Q: What does DFT-LDA give for Cu2MnSiS3Se (Cm)?
A: The calculated bandgap energy is 0.6 eV.

Task: estimate the HSE12s result for TaVB4 (Pmma).
Answer: calculated bandgap energy 0.0 eV

Task: estimate the r2SCAN meta-GGA result for RhCu6 (R-3m).
Answer: V/N 12 Å3/atom

Q: What does r2SCAN meta-GGA give for LaScPd2InGa (P2/m)?
A: The formation enthalpy is -0.8 eV atom⁻¹.

Q: What does HSE06+BSE give for Cs2SiH6 (Fm-3m) (+1% [001] uniaxial strain)?
A: The exciton binding energy (lowest direct state) is 0.776 eV and the n at 589 nm including e–h interaction is 1.946.

Task: estimate the HSE06 hybrid DFT result for Cu3AuS2 (R32) (+4.5% [0001] uniaxial strain).
Answer: calculated bandgap energy 1.8 eV

Task: estimate the GGA-PBEsol result for Ta8Co2AlGa (P422).
Answer: electronic density of states near the Fermi level (within about 0.4 eV) 0.818 states/eV per atom

Q: What does MACE-MPA-0 (machine-learned potential) give for Ru7Ga3 (C2/m) (remark: without LO-TO splitting)?
A: The ω_max(Γ) is 219 cm-1.

Task: estimate the SevenNet-l3i5 (machine-learned potential) result for ScMnGe (P-62m).
Answer: formation enthalpy -0.6 eV atom⁻¹

Measurements on SiS2 (I-42d) find a volume of 21.34 Å³/atom (diffraction).
Task: estimate the PET-OMat-S+D3(BJ) (machine-learned potential) result for SiS2 (C2/m).
Answer: V/N 17 Å3/atom

Task: estimate the HSE06 hybrid DFT result for SrLaZn2Si2 (Pmma) (remark: doubtful: it includes the strain energy of another functional's geometry).
Answer: formation enthalpy -0.6 eV atom⁻¹

Q: What does r2SCAN+rVV10 give for Ti2ZrMoS8 (P2/m) (-2.25% uniaxial strain along [100])?
A: The electronic density of states near the Fermi level (within about 0.4 eV) is 0.301 states/eV per atom, the spin polarization near the Fermi level is 30.69 % and the largest on-site spin moment is 1.299 μB.